DFT results

SrCaCu4Si4 (Cmmm) | PET-OMAD-S (machine-learned potential) | bulk modulus: 88 GPa
As4SOSe4 (Cm) | rVV10 | volume: 23.7 Å³/atom
triclinic ordered InAl0.5Ga0.5BAs3 (P1, #1) | PET-OMat-S (machine-learned potential) | elastic Debye temperature: 338.0 K
LaLuO3 (R-3) | WC | computed smallest direct gap: 4.072 eV; vs observed: LaLuO3 (perovskite, Pnma): optical gap = 5.6 eV
monoclinic C2Br4S2 (P21/c, #14) | GW (G0W0@PBEsol) | computed smallest direct gap: 3.972 eV
orthorhombic ordered Mg0.2Zn0.8Se0.2Te0.8 (Imm2, #44), uniaxially strained by +2.4% along [001] | GGA-PBEsol | volume: 27.9 Å³/atom
orthorhombic LaAl3 (Pmmn, #59) | rev-vdW-DF2 (remark: doubtful: it includes the strain energy of another functional's geometry) | formation energy: -0.42 eV/atom; vs observed: LaAl3 (P63/mmc): formation enthalpy = -0.456 eV/atom (powder, direct calorimetry)
monoclinic Ba2SrPbTeS3 (Pm, #6) | PET-MAD-S 1.6 (machine-learned potential) | formation energy: -1.92 eV/atom
BaLuCuSe3 (Cmcm) | GGA-PBEsol (remark: without LO-TO splitting) | highest zone-center phonon frequency: 191 cm-1
rhombohedral BeHgMg2S4 (R3m, #160) | r2SCAN-L | computed band gap: 1.51 eV
hexagonal LaCu2Ga3 (P6/mmm, #191) | HSE | lowest optical phonon at the zone centre (negative if imaginary): 83.78 cm⁻¹
PtAu4 (I4/m), +1.5% biaxial strain in the (100) plane, other dimensions held | EAM (force field) | lowest optical phonon at the zone centre (negative if imaginary): 50.49 cm⁻¹
tetragonal HfZr2Au (P4/mmm, #123) | BLYP | volume: 22.3 Å³/atom
trigonal Co2Al2Si (P-3m1, #164), uniaxially strained by -1% along [0001] | DFT-LDA | computed band gap: 0.00 eV
trigonal PtAs (P-3m1, #164) | DFT-LDA | computed band gap: 0.00 eV
tetragonal KNaLiAsS4 (I-4, #82) | HSE | density: 2.335 g/cm³ | mean distance to the nearest neighbour: 2.426 Å | lattice constant a: 6.823 Å | lattice constant c: 8.318 Å | mean distance from Na to its 4 nearest neighbours: 2.807 Å | mean distance from Li to its 4 nearest neighbours: 2.466 Å
rhombohedral MgAcGeBr (R-3m, #166), 1 GPa | r2SCAN+D3(BJ) | lowest optical phonon at the zone centre (negative if imaginary): 39.31 cm⁻¹
monoclinic ordered In0.75Al0.25Sb0.25As0.75 (Cm, #8) | r²SCAN (remark: without LO-TO splitting) | highest zone-center phonon frequency: 345 cm-1
monoclinic CoNi2Fe3 (C2/m, #12) | DFT-LDA | density of states within about 0.4 eV of the Fermi level: 1.377 states/eV per atom | spin polarisation near the Fermi level: 6.15 % | largest spin moment on one atom: 2.292 μB
tetragonal ordered CuIn0.5Ga0.5S2 (I-4, #82), with the lattice vectors of Cu2InGaSe4 | GGA-PBEsol (remark: without LO-TO splitting) | highest zone-center phonon frequency: 392 cm-1
Hg3SSe2 (P3m1), -0.8% uniaxial strain along [11-20] | Stillinger-Weber (force field) | lowest optical phonon at the zone centre (negative if imaginary): 22.91 cm⁻¹
orthorhombic Ba2Tl2O5 (Ima2, #46), -1.2% (001) biaxial strain | B1WC | computed band gap: 0.00 eV
BaSrMg4Ag6 (P6/mmm) | PET-OMat-S (machine-learned potential) | volume: 24.0 Å³/atom
monoclinic MoW2Mn6Pt3 (C2/m, #12) | GGA-PBEsol | density: 14.79 g/cm³ | mean distance to the nearest neighbour: 2.605 Å | lattice constant a: 8.949 Å | lattice constant b: 5.369 Å | lattice constant c: 6.454 Å | β of the conventional cell: 93.17 °
monoclinic RbTlCuAuI4 (C2, #5), uniaxially strained by +1% along [100] | HSE | lattice constant a: 12.30 Å | lattice constant b: 9.054 Å | lattice constant c: 8.482 Å | density: 5.126 g/cm³ | mean distance to the nearest neighbour: 2.789 Å | shortest distance from Cu to its first shell of neighbours: 2.459 Å
orthorhombic NbVO5 (Pmn21, #31), +0.8% (001) biaxial strain | r²SCAN | static dielectric constant: 70.2
orthorhombic TaWAl (Fmm2, #42) | r²SCAN | computed band gap: 0.00 eV
monoclinic LaBrClI (Pm, #6), sheared by +3.38% between the [100] and [010] axes | DSH | computed smallest direct gap: 4.757 eV
Ag5Sn (R32) | r²SCAN | lattice constant a: 5.118 Å | lattice constant c: 14.47 Å | density: 9.989 g/cm³ | mean distance to the nearest neighbour: 2.942 Å | shortest distance from Ag to its first shell of neighbours: 2.936 Å | longest distance from Ag to its first shell of neighbours: 2.964 Å
orthorhombic ordered In0.5Al0.5N (Pmn21, #31), uniaxially strained by -0.8% along [010] | GGA-PBEsol | computed smallest direct gap: 1.080 eV; vs observed: In0.5Al0.5N (alloy, wurtzite, P63mc): optical gap = 2.56 eV (film, sputtered on sapphire, degenerate n-type 10^20-10^21 cm-3, Burstein-Moss shifted)
NiAs-type NbS, uniaxially strained by +1% along [1-100] | DFT-LDA | lowest optical phonon at the zone centre (negative if imaginary): 155.9 cm⁻¹
tetragonal Co4Al3Si (P4/mmm, #123) | MACE-MPA-0 (machine-learned potential) | formation energy: -0.59 eV/atom